{"formula": "cubic BiAlO3", "case": "starting from the Pm-3m structure", "xc": "MACE-MPA-0 (machine-learned potential)", "formation energy per atom [eV atom⁻¹]": -2.16}
{"formula": "AlInN2", "sg": "P3m1, No. 156", "xc": "GW (G₀W₀@PBE)", "calculated Eg [eV]": 1.86, "observed": "Al0.5In0.5N (alloy, wurtzite, P63mc): optical gap = 2.56 eV (film, sputtered on sapphire, degenerate n-type 10^20-10^21 cm-3, Burstein-Moss shifted)"}
{"formula": "LaSb2FeO6", "sg": "R3", "case": "at 7.5 GPa", "xc": "PET-OMat-S (machine-learned potential)", "mean atomic volume [Å³/atom]": 13.7}
{"formula": "CuCd2ZnO4", "sg": "P3m1, No. 156", "xc": "PET-OMat-S (machine-learned potential)", "wavenumber of the lowest-lying optical phonon at the Brillouin zone centre (negative if imaginary) [1/cm]": 33.86}
{"formula": "Pb3Se2Te", "sg": "P-3m1, No. 164", "case": "+1.5% equibiaxial strain in (0001), other strain components zero", "xc": "DFT (PBEsol)", "strain energy Es [meV per atom]": 4.451, "avg. in-plane stress (+ = tension) [GPa]": 1.591}
{"formula": "ReSeS", "sg": "P-6m2, No. 187", "case": "with the lattice vectors of WSeS", "xc": "DFT-LDA", "calculated Eg [eV]": 0.00, "observed": "unstrained ReSeS (alloy, P-1): optical gap = 1.39 eV (exciton peak in optical absorption)"}
{"formula": "Cd5ZnSSe5", "sg": "Cm, No. 8", "case": "under uniaxial strain of -1.2% in the [010] direction", "xc": "DFT (PBE)", "mean atomic volume [Å³/atom]": 28.0}
{"formula": "GeSi3C4", "sg": "Pmm2, No. 25", "xc": "MS2", "remark": "doubtful: it includes the strain energy of another functional's geometry", "formation energy per atom [eV atom⁻¹]": 0.61}
{"formula": "Ti4W3IrSi8", "sg": "Pm", "xc": "DFT-LDA", "mean atomic volume [Å³/atom]": 13.9}
{"formula": "LiAgNi2O4", "sg": "P2/m", "xc": "DFT (PBE)", "cell length a [angstrom]": 5.250, "lattice parameter b [angstrom]": 2.936, "lattice parameter c [angstrom]": 5.353, "volumetric mass density [g/cm^3]": 6.157, "average nearest-neighbour interatomic distance [angstrom]": 2.010, "β angle of the conventional unit cell [degrees]": 104.5}
{"formula": "K5CuSe3", "sg": "P-62m, No. 189", "xc": "HSE06 hybrid DFT", "calculated Eg [eV]": 1.62}
{"formula": "rock-salt InN", "sg": "Fm-3m, No. 225", "xc": "AM05", "mean atomic volume [Å³/atom]": 12.5, "observed": "InN (P63mc): volume = 15.39 Å³/atom (diffraction)"}